optB88-vdW+SOC predicts that hexagonal UCoGa (P-62m) has a net spin moment of 0.31 μB per atom. As measured, UCoGa (P-62m) has a saturation moment per atom of 0.1867 μB (1.8 K, spontaneous magnetisation along c). rVV10 predicts that monoclinic VTeS (P2/m) (ferromagnetic (010) sheets with alternating magnetization) has a net spin moment of 0.22 μB per atom. HSE06 predicts that orthorhombic Ir3Co (Imm2) (parallel magnetic moments) has a net spin moment of 0.73 μB per atom. r2SCAN gives L12 CrPd3 a net spin moment of 0.00 μB per atom. PBEsol+SOC predicts that monoclinic CrCo2Te4 (C2/m) (in the CrRh2Te4 lattice) has a net spin moment of 0.59 μB per atom. PBEsol predicts that tetragonal distrontium iridium tetroxide (Sr2IrO4) (I4/mmm) has a net spin moment of 0.00 μB per atom. In experiments on Sr2IrO4 (I41/acd), the saturation moment per atom is 0.0071 μB (polycrystal, 5 K, weak ferromagnet, value at 70 kOe, magnetometry). MS-B86bl gives orthorhombic CoRh (Pnma) a net spin moment of 1.15 μB per atom. r2SCAN predicts that Rb2VBr5 (I4mm) has a net spin moment of 0.25 μB per atom. PBEsol predicts that orthorhombic Fe5Co6In (Immm) (+1.6% biaxial strain parallel to (001)) has a net spin moment of 1.96 μB per atom. r2SCAN predicts that orthorhombic PdNi (Cmcm) (ferromagnetic (100) sheets with alternating magnetization) has a net spin moment of 0.00 μB per atom. mBEEF predicts that rhombohedral Fe3Sn2 (R-3m) (+1.5% biaxial strain parallel to (0001)) has a net spin moment of 1.38 μB per atom. In experiments on Fe3Sn2 (R-3m), the net moment is 1.26 μB/atom (roughly, at 5 K, by magnetometry, on a single crystal). HSE06 predicts that tetragonal SrCrF4 (I4/mcm) (ferromagnetic (101) sheets with alternating magnetization) has a net spin moment of 0.00 μB per atom. r2SCAN gives triclinic Rh4Au2Ni5 (P-1) (in the Co2Rh4Ni5 lattice) (remark: doubtful) a net spin moment of 0.55 μB per atom. PBEsol predicts that trigonal Ti5Cu7 (P-3m1) has a net spin moment of 0.12 μB per atom. r2SCAN+rVV10 predicts that tetragonal HfMn2Ni9 (I4/mmm) (I4/mmm atomic arrangement with 67% mixed pairs) has a net spin moment of 0.92 μB per atom. vdW-DF2 predicts that Sr4CrFeO6 (C2/m) (+1.6% uniaxial strain along [001], other dimensions held) has a net spin moment of 0.15 μB per atom. HSE06 gives orthorhombic Zr2Fe8SiGe3 (Amm2) (spin-polarized, FM) a net spin moment of 1.60 μB per atom. OFR2 gives tetragonal HfTa2Fe3 (P4/mmm) a net spin moment of 0.33 μB per atom. PBEsol predicts that orthorhombic IrRh2Fe3Co2 (Fmmm) has a net spin moment of 1.28 μB per atom. r2SCAN gives rhombohedral V2Nb2Ge3 (R-3m) (in the Ti2Nb2Ge3 lattice) a net spin moment of 0.47 μB per atom. r2SCAN gives C15 EuRh2 (-3.6% biaxial strain parallel to (001)) a net spin moment of 2.07 μB per atom. PBEsol gives monoclinic GdIn4 (P21/m) a net spin moment of 1.42 μB per atom. r2SCAN-L predicts that Co2Pt5Ni3 (C2/m) has a net spin moment of 0.80 μB per atom. PBEsol gives tetragonal CrNi6Pb (P4/mmm) a net spin moment of 0.23 μB per atom. LDA predicts that orthorhombic Mo3Co3Pt2 (Pmm2) has a net spin moment of 0.50 μB per atom. SOGGA gives tetragonal HfTiCoIn (P4mm) (under uniaxial strain of -2% in the [110] direction) a net spin moment of 0.21 μB per atom. mBJ gives cubic MnZnGa4O8 (F-43m) (+2% biaxial strain parallel to (111)) a net spin moment of 0.36 μB per atom. PBEsol predicts that tetragonal GdCoAl5 (P4/mmm) has a net spin moment of 1.00 μB per atom. PBEsol predicts that orthorhombic MnFeSn (Pnma) (-3.6% (001) biaxial strain, out-of-plane dimension fixed) has a net spin moment of 1.53 μB per atom. PBEsol gives triclinic CuTaVO6 (P-1) (P-1 atomic arrangement with 67% mixed pairs) (remark: not the ground state) a net spin moment of 0.11 μB per atom. HSE12s predicts that AuCu3-type USn3 (remark: not the ground state; doubtful) has a net spin moment of 0.66 μB per atom. PBEsol gives orthorhombic Mn2Fe3Sn3 (Pmmm) a net spin moment of 1.32 μB per atom.